1T-MoS2: calculated and measured properties

### Lattice constant c
| source | value | notes |
|---|---|---|
| PBE+D3(BJ) | 5.791 Å | calculated |
| r2SCAN+D3(BJ) | 5.914 Å | calculated |
| rev-vdW-DF2 | 6 Å | calculated |
| measured | 5.945 Å | 1T, single crystal, single-crystal X-ray diffraction |

### Lattice constant a
| source | value | notes |
|---|---|---|
| rev-vdW-DF2 | 3.19 Å | calculated |
| PBE+D3(BJ) | 3.173 Å | calculated |
| r2SCAN+D3(BJ) | 3.215 Å | calculated |
| measured | 3.19 Å | single crystal, 293 K, single-crystal X-ray diffraction |